DFT results

With EAM (force field), we obtain for Ti1 W1 in Pm3̄m, #221 (-1.2% uniaxial strain along [111]) (remark: without LO-TO splitting) a highest optical phonon frequency at Γ of 266 1/cm.
Calculations on zinc-blende ZnS with GW (G0W0 from PBE) yield a calculated VBM–CBM gap of 3.32 eV. Experimentally, it has a band gap of 3.8 eV (cubic, single crystal).
With PET-OMAD-S (machine-learned potential), we obtain for N4 Sn3 in P31c, #159 a volume of 16.9 A^3/atom.
Calculations on Cr2 K1 O3 Rb1 in R3̄m, #166 (at 3 GPa) with r²SCAN yield a calculated VBM–CBM gap of 0.00 eV.
Calculations on α-quartz SiO₂ in P3₂21, #154 (-2% biaxial strain in the (0001) plane) with GGA-PBEsol (remark: without LO-TO splitting) yield a highest optical phonon frequency at Γ of 1135 1/cm. As measured, unstrained SiO2 (P3221) has a highest zone-centre phonon of 1157 cm⁻¹ (1.5 K, infrared reflectivity fit).
With GGA-PBEsol, we obtain for In1 N2 Sc1 in P6̄m2, #187 (+1.2% uniaxial strain along [0001]) an average lateral strain of -0.315 %.
Calculations on Mo2CoPdSi2 in R-3m with r²SCAN yield a DOS near EF (about ±0.2 eV) of 0.601 states/eV per atom.
With vdW-DF-C09, we obtain for Fe1 Sb2 Sc3 Y3 in Amm2, #38 a ΔHf of -0.63 eV/atom.
With AM05, we obtain for Hf2 N6 Ta1 Zr3 in P3m1, #156 (-4.5% biaxial strain in the (0001) plane) a volume of 10.7 A^3/atom.
Calculations on Ba2 O6 Sn1 Zr1 in P4/mmm, #123 with HSE06@PBE yield a calculated VBM–CBM gap of 4.06 eV. In the lab, BaZr0.5Sn0.5O3 (alloy, Pm-3m) shows a band gap of 4.2 eV (UV-vis diffuse reflectance at room temperature).
Calculations on InAlO3 in R3m with GGA-PBE yield a minimum optical phonon frequency ω_min at the Γ point (imaginary modes negative) of 176.8 1/cm, a mean electronic dielectric constant ε∞ of 4.030, a mean long-wavelength refractive index of 2.007 and an optical birefringence (extraordinary minus ordinary) of -0.065.
With SevenNet-0 (machine-learned potential), we obtain for HfVMo2N4 in Pmm2 a minimum optical phonon frequency ω_min at the Γ point (imaginary modes negative) of -111.0 1/cm.
With r²SCAN, we obtain for Cd2 Mg1 O4 Zn1 in Cmc2₁, #36 (-1.2% biaxial strain in the (010) plane) a calculated VBM–CBM gap of 1.02 eV.
Calculations on Hf2 Si8 Ti3 Zr3 in Pmm2, #25 (on the lattice of Ti3Hf2Nb3Si8) with GGA-PBE yield a calculated VBM–CBM gap of 0.00 eV.
Calculations on Cl1 F3 in Cmc2₁, #36 with SCAN yield a harmonic average of the effective mass of holes over crystal directions of 4.068 m_0.
With SevenNet-l3i5 (machine-learned potential), we obtain for Cd2 S1 Se1 in P6₃mc, #186 a ΔHf of -0.63 eV/atom.
With r²SCAN, we obtain for Ba2PbSnO6 in P4/mmm (+1% uniaxial strain along [110], other dimensions held) a calculated VBM–CBM gap of 0.00 eV.
Calculations on Ba1 C2 Cl2 N2 S2 Sn1 in Pm, #6 (+1.6% biaxial strain in the (001) plane) with GGA-PBEsol yield a maximum distance from Sn to its first-shell neighbors of 2.976 Å and a strain along the (001) plane normal of -2.217 %.
With r2SCAN+rVV10, we obtain for a freestanding sheet of S3 Se1 V2 (+2% biaxial strain in its plane) a total magnetic moment per atom of 0.33 μ_B/atom.
With PET-OMat-S (machine-learned potential), we obtain for a sheet of VS2 (+3% uniaxial strain in its plane, at right angles to a shortest lattice vector) a strain energy Es of 6.262 meV per atom and a σ2D (uniaxial, tensile positive) of 2.249 N/m.
With TPSS, we obtain for Cr4CN3 in Cmmm (remark: doubtful: it includes the strain energy of another functional's geometry) a ΔHf of -0.26 eV/atom.
With PBE+D3, we obtain for As2 B1 In1 in P3m1, #156 a volume of 20.9 A^3/atom.
With HSE06@PBE, we obtain for a freestanding sheet of As4 I3 P3 (+4% biaxial strain in its plane) (remark: doubtful) an electron affinity of 5.24 eV.
Calculations on half-Heusler TiNiSn (+2.25% biaxial strain in the (001) plane, other dimensions held) with GGA-PBE yield an average nearest-neighbor distance of 2.615 Å, a shortest bond length from Ni to its first coordination sphere of 2.615 Å and a maximum distance from Ni to its first-shell neighbors of 2.615 Å.
Calculations on S1 Se3 Sn4 in Pm, #6 with LDA yield a calculated VBM–CBM gap of 0.48 eV. In the lab, S1 Se3 Sn4 (alloy, Pnma) shows a band gap of 0.94 eV (300 K).
Calculations on a freestanding sheet of S5 Se1 Ti3 (on the lattice of Hf3S5Se) with r²SCAN yield an IP of 6.37 eV.
Calculations on rock-salt CdSe (+3.6% uniaxial strain along [111], other dimensions held) with SCAN (remark: doubtful) yield a DOS near EF (about ±0.2 eV) of 0.091 states/eV per atom.
With SCAN, we obtain for GaBP2 in P3m1 (-1% uniaxial strain along [0001]) a calculated minimum direct band gap of 1.261 eV.
Calculations on S7 Sn3 Te1 Ti1 in R3m, #160 (-1.5% biaxial strain in the (0001) plane) with GGA-PBE yield a strain energy Es of 2.470 meV per atom and an avg. in-plane stress (+ = tension) of -1.030 GPa.
With PBEsol+D3, we obtain for As2 O1 Si2 in Cmc2₁, #36 a harmonic average of the effective mass of holes over crystal directions of 0.804 m_0.
Calculations on Si5 W3 Zr1 in Cm, #8 with GGA-PBEsol yield a volume of 14.8 A^3/atom.
Calculations on Hf3 N8 Si3 in Pm, #6 with PET-OMat-S (machine-learned potential) yield a volume of 13.6 A^3/atom.